Simulation summary

formula	space group	system	functional	calculated band gap [eV]	lab value
CaCu2O2	I41/amd	on the lattice of SrCu2O2	DFT-LDA	1.45	-
Ba2ZrPbO6	P4/mmm, No. 123	-	WC	1.07	-
WMoSe4	P-6m2	-0.8% biaxial strain in the (0001) plane	PBEsol0	2.06	Mo0.5W0.5Se2 (monolayer, P63/mmc): optical gap 1.65 eV (monolayer, 12 K, photoluminescence)
TiHf2SiO8	Pm, No. 6	-	PBE0	4.34	-
Ge2SbInSe5	P3m1	-	HSE06@PBE	0.93	-
Ga4AsPSb2	P-4m2	-	GGA-PBEsol	0.00	-
PbZnSnSe4	I-4	-2% uniaxial strain along [001]	HSE06@PBE	1.10	-
ordered Sn0.5Si0.5O2	Ima2, No. 46	-	GGA-PBEsol	2.53	-
Bi2Sb4Te9	-	two-dimensional crystal, +2% biaxial strain in its plane	HSE06@PBE	0.89	-
ordered Ge0.375Si0.625	Cm, No. 8	-	HSE06@PBE	0.77	-
ordered Ge0.25Si0.75O2	P-4, No. 81	-	HSE06@PBE	7.20	-
ordered SnSe0.5S1.5	-	two-dimensional crystal	revPBE	1.30	-
VZr2Se6	P-3m1, No. 164	-	GGA-PBEsol	0.00	-
InSe	-	sheet	GGA-PBEsol	1.69	-
SnGe7Si4	P3m1, No. 156	-	HSE	0.16	-
AgLiTa2O6	Cmmm	-	RPBE	1.66	-
hexagonal YPdAl	-	-3% biaxial strain in the (11-20) plane	r²SCAN	0.00	-
Ca2SbTaO6	I4/m, No. 87	-	GGA-PBEsol	1.64	-
TiMoN2	P63/mmc	at 8 GPa	GGA-PBEsol	0.00	-
rhombohedral WS2	-	-	PBE0@PBE	2.00	optical gap 2.07 eV (3R)
Ca6PAs3	R-3m	-	GGA-PBEsol	0.87	-
FeRu3Zn2Pb2	I4mm, No. 107	on the lattice of FeRu3Zn2Ge2	GGA-PBE	0.00	-
SnCd2Se2Te	P-3m1, No. 164	on the lattice of SnGe2Se2Te	GGA-PBE	0.00	-
ordered Ge0.5Si0.5O2	P6_3, No. 173	-1.5% biaxial strain in the (0001) plane	HSEsol	6.11	-